HSE gives Ba4As2HBr [R-3m] a volume of 35.9 Å³ per atom. r2SCAN+rVV10 gives CdSb$_{2}$PbO$_{6}$ [R3, rhombohedral] a volume of 15.8 Å³ per atom. PET-OMAD-S (machine-learned potential) gives rhombohedral GeTe a volume of 26.1 Å³ per atom. Experiment gives GeTe (Fm-3m) a volume of 26.81 Å³/atom (diffraction). HSE predicts that NbRu2Al [Fm-3m] (+1.5% biaxial strain in the (001) plane) has a volume of 14.7 Å³ per atom. Experiment gives unstrained NbRu2Al (Fm-3m) a volume of 14.43 Å³/atom (diffraction). rVV10 predicts that SiCl$_{3}$Br [Pmn2$_{1}$, orthorhombic] has a volume of 28.9 Å³ per atom. PET-OMat-S (machine-learned potential) gives MgY2Ir2 [Immm] (at 1.5 GPa) a volume of 20.8 Å³ per atom. HSE predicts that InAs [P6$_{3}$/mmc, hexagonal] has a volume of 23.2 Å³ per atom. In experiments on InAs (F-43m), the volume is 27.79 Å³/atom (diffraction). TPSS gives Pd$_{2}$InHf [P4/mmm, tetragonal] a volume of 18.0 Å³ per atom. r2SCAN+rVV10 gives NiPtF6 [R-3] (-1.5% biaxial strain in the (10-10) plane) a volume of 11.4 Å³ per atom. As measured, unstrained NiPtF6 (R-3) has a volume of 12.00 Å³/atom (diffraction). HSE predicts that TiMoSi [P4/nmm, tetragonal] has a volume of 15.2 Å³ per atom. GGA-PBEsol predicts that WNbC$_{2}$ [Amm2, orthorhombic] has a volume of 10.8 Å³ per atom. r²SCAN gives Al5N2As3 [Imm2] a volume of 16.8 Å³ per atom. r²SCAN gives Nb$_{3}$Ru$_{2}$Mo$_{2}$ [R$\bar{3}$m, rhombohedral] a volume of 15.9 Å³ per atom. r²SCAN predicts that Cd$_{2}$Zr$_{2}$Zn [I4/mmm, tetragonal] has a volume of 20.0 Å³ per atom. CHGNet 0.3.0 (machine-learned potential) predicts that In3AlSb4 [Pm] has a volume of 34.9 Å³ per atom. GGA-PBEsol predicts that ordered Sn$_{0.25}$Ge$_{0.75}$O [R3, rhombohedral] has a volume of 15.0 Å³ per atom. rigid-ion Morse (force field) gives ordered Mg$_{0.75}$Zn$_{0.25}$O [C2/m, monoclinic] (+0.75% equibiaxial strain in (100)) a volume of 9.5 Å³ per atom. GGA-PBEsol predicts that InGaAlAs$_{3}$ [Cm, monoclinic] has a volume of 24.5 Å³ per atom. r2SCAN+SOC gives Ag2ZnPbTe4 [I-42m] (at 2 GPa) a volume of 31.6 Å³ per atom. vdW-DF3-opt2 predicts that CdGaAlSeS$_{2}$Te [P1, triclinic] has a volume of 25.6 Å³ per atom. PET-MAD-S 1.6 (machine-learned potential) gives SrCaLi [P4/nmm] a volume of 40.5 Å³ per atom. HISS predicts that C15 HfCr$_{2}$ has a volume of 14.3 Å³ per atom. PET-MAD-S 1.6 (machine-learned potential) predicts that MgAu$_{2}$ZnAl [P3m1, trigonal] has a volume of 18.0 Å³ per atom. HSE gives Zr$_{2}$InC [R3m, rhombohedral] a volume of 18.2 Å³ per atom.